First-principles data

| Compound | Space group | Case | Method | Remark | Maximum zone-center phonon frequency (no LO-TO splitting) [cm⁻¹] | measured |
|---|---|---|---|---|---|---|
| HfZr2N3 | P-3m1 | - | DFT (PBEsol) | without LO-TO splitting | 528 | - |
| calcite-type InBO3 | R-3c | - | PET-OMAD-S (machine-learned potential) | without LO-TO splitting | 1212 | - |
| tetragonal TiSi3C4 | P-4m2, tetragonal | - | DFT (PBEsol) | without LO-TO splitting | 856 | - |
| rhombohedral BaTiO3 | - | - | DFT (PBEsol) | without LO-TO splitting | 513 | highest zone-centre phonon = 522 cm⁻¹ (single crystal, Raman scattering) |
| rock salt LiI | - | - | r2SCAN meta-GGA | without LO-TO splitting | 133 | LiI (Fm-3m): highest zone-centre phonon = 144 cm⁻¹ (film, far-infrared transmission) |
| zinc blende CdTe | - | - | PET-MAD-S 1.6 (machine-learned potential) | without LO-TO splitting | 132 | highest zone-centre phonon = 141 cm⁻¹ (Raman scattering) |
| cubic LiHgP | F-43m, cubic | - | PET-OMAD-S (machine-learned potential) | without LO-TO splitting | 261 | - |
| trigonal HgZn2Se2Te | P3m1, trigonal | - | PET-OMAD-S (machine-learned potential) | without LO-TO splitting | 222 | - |
| tetragonal In2BAs2Sb | I-4m2, tetragonal | - | DFT (PBEsol) | without LO-TO splitting | 447 | - |
| rhombohedral AlBNAs | R3m, rhombohedral | external pressure of 2 GPa | DFT (PBEsol) | without LO-TO splitting | 881 | - |
| β1-Ni3Si | - | -0.8% uniaxial deformation along [111] | DFT (PBEsol) | without LO-TO splitting | 341 | - |
| A15 V3Pt | - | - | DFT (PBEsol) | without LO-TO splitting | 296 | - |